First-principles data

formula & symmetry & case & functional & remark & computed E_gap [eV] & experiment \\
\hline
LaIrGa2 & Cmcm & - & HISS & - & 0.00 & - \\
Be2 Hg3 Se3 Te2 & R3m & at 4 GPa & DFT (PBEsol) & - & 0.00 & - \\
Al5 Co2 Ni1 & R-3m & at 1.5 GPa & PBEsol+DMFT & - & 0.00 & - \\
ordered Cs0.5Rb0.5KPtTe2 & C2 & -0.5% equibiaxial strain in (010) & DFT (r2SCAN) & - & 1.17 & - \\
bcc Fe & Im-3m & -2.4% uniaxial strain along [111] & MVS & - & 0.00 & unstrained Fe (Im-3m): band gap = 0 eV (a metal, no gap) \\
Ag1 Co4 Pd1 & P4/mmm & - & DFT (r2SCAN) & - & 0.00 & - \\
Fe3Ga2Si4 & Cmcm & on the lattice of Fe3Al2Si4 & HISS & - & 0.00 & - \\
La1 Na1 O6 Ti2 & P4/mmm & - & B3LYP & - & 3.71 & - \\
Ta3VCo2 & Fmm2 & - & hybrid DFT (HSE06) & - & 0.00 & - \\
Co3 Cu1 Ni4 & Cm & - & hybrid DFT (HSE06) & - & 0.00 & - \\
Ca1 Cl2 S1 Sr1 & P2/m & - & rev-vdW-DF2 & - & 3.77 & - \\
In1 Lu2 Pt2 & P4/mbm & - & optB88-vdW & - & 0.00 & - \\
Al1 Au6 Zr1 & P4/mmm & - & MGGAC & - & 0.00 & - \\
Mo1 Pt2 & Immm & +2% equibiaxial strain in (010), other strain components zero & r²SCAN+SOC & - & 0.00 & - \\
MgMnZn2N & P4/mmm & - & LAK & not the ground state & 0.00 & - \\
B1 C3 Hf4 & Pm-3m & +1.6% [111] uniaxial strain & DFT (PBEsol) & - & 0.00 & - \\
O1 Zn1 & P3m1 & uniaxial ε_[11-20] = +2.4%, ε_⊥ = 0 & DFT (r2SCAN) & - & 1.10 & unstrained O1 Zn1 (P63mc): band gap = 3.4 eV \\
double perovskite Sr2YTaO6 & - & - & DSH & - & 6.61 & optical gap = 4.7 eV (at room temperature, from the onset of optical absorption) \\
Br2 H2 O1 S1 Zr2 & Pm & strained +2.4% in shear between [100] and [010] & HSE06+D3 & - & 3.31 & - \\
Po1 Se2 & C2/m & - & HSE06+D3(BJ) & - & 0.87 & - \\
CdI2-type PtSe2 & - & - & DFT (r2SCAN) & - & 0.00 & PtSe2 (1T, P-3m1): band gap = 0.62 eV (film, bilayer, scanning tunneling spectroscopy) \\
Mg3 Mn1 O4 & Pmmm & -1.6% equibiaxial strain in (010) & hybrid DFT (HSE06) & - & 3.88 & - \\
ordered Zr0.5Ti0.5Te2 & P2/m & +1.2% equibiaxial strain in (100) & r²SCAN+D3(BJ) & - & 0.00 & - \\
ordered BaPdSe0.5S1.5 & P-1 & - & HLE16 & - & 0.71 & - \\